According to HISS, hcp In [P63/mmc] has a volume of 26.6 Å³ per atom. In experiments on In (I4/mmm), the volume is 26.14 Å³/atom (diffraction).
According to r2SCAN+SOC, intermetallic BaSrPdAg [Amm2] (biaxially strained by +2% in the (001) plane) has a volume of 31.9 Å³ per atom.